DFT results

Mg2Ni3O8 in C2/m, #12, element: Ni / PBEsol+U+V (U and V by linear response) / energy gap at the PBEsol+U+V level: 1.79 eV
cobalt chromite spinel, element: Co / PBEsol+U+V (U and V by linear response) / energy gap at the PBEsol+U+V level: 3.80 eV; vs measured: band gap = 2.5 eV (single crystal, 10 K, optical conductivity onset from reflectivity)
Ca3FeAlZr2SiO12 in I-42d, element: Fe / PBEsol+U+V (U and V by linear response) / energy gap at the PBEsol+U+V level: 3.85 eV
Fe2WO6 in Pbcn, element: Fe / PBEsol+U+V (U and V by linear response) / energy gap at the PBEsol+U+V level: 2.39 eV